| Crystal | Symmetry | Functional | Remark | Result | experiment |
|---|---|---|---|---|---|
| trigonal MnTiCl<sub>6</sub> | P-31m, No. 162 | HSE06 | - | largest sphere-integrated Mn moment magnitude 4.45 μB | - |
| triclinic Rb<sub>6</sub>AgF<sub>8</sub> | P-1, No. 2 | HSE06 | - | largest sphere-integrated Ag moment magnitude 0.61 μB | - |
| triclinic Na<sub>6</sub>Cu<sub>9</sub>(PO<sub>4</sub>)<sub>8</sub> | P-1, No. 2 | HSE06 | - | largest sphere-integrated Cu moment magnitude 0.78 μB | - |
| SrCaCu2O4 | Amm2 | HSE06 | - | largest sphere-integrated Cu moment magnitude 0.67 μB | - |
| C10H15Cl2CrO | P-1 | HSE06 | - | largest sphere-integrated Cr moment magnitude 0.92 μB; largest sphere-integrated O moment magnitude 0.18 μB | - |
| monoclinic Tl<sub>3</sub>CrBr<sub>6</sub> | P2<sub>1</sub>/c, No. 14 | HSE06 | - | largest sphere-integrated Cr moment magnitude 2.94 μB | - |
| monoclinic RbCuCrF<sub>6</sub> | C2, No. 5 | HSE06 | - | largest sphere-integrated Cr moment magnitude 2.40 μB; largest sphere-integrated Cu moment magnitude 0.83 μB | - |
| tetragonal RbKMnF<sub>4</sub> | I4mm, No. 107 | HSE06 | - | largest sphere-integrated Mn moment magnitude 4.24 μB | - |
| La2ZnVO6 | P21/c | HSE06 | - | largest sphere-integrated V moment magnitude 0.77 μB | - |
| Cr2F5 | C2/c | HSE06 | - | largest sphere-integrated Cr moment magnitude 3.09 μB | ordered moment 3.59 μB (for Cr, 2 K, neutron powder diffraction) |
| rhombohedral Al<sub>3</sub>CrO<sub>6</sub> | R3, No. 146 | HSE06 | - | largest sphere-integrated Cr moment magnitude 2.44 μB | - |
| WCl5 | C2/m | HSE06 | - | largest sphere-integrated W moment magnitude 0.57 μB | - |
| monoclinic AlCrW<sub>2</sub>O<sub>8</sub> | P2/c, No. 13 | HSE06 | - | largest sphere-integrated Cr moment magnitude 2.47 μB; largest sphere-integrated W moment magnitude 0.36 μB | - |
| trigonal K<sub>3</sub>HoOs<sub>2</sub>O<sub>9</sub> | P-3m1, No. 164 | HSE06 | 4f moments left out | largest sphere-integrated Os moment magnitude 0.69 μB | - |
| Rb3Na(BO3)2 | P-3m1 | HSE06 | - | largest sphere-integrated O moment magnitude 0.23 μB | - |
| CeP5O14 | P1 | HSE06 | - | largest sphere-integrated Ce moment magnitude 0.95 μB | - |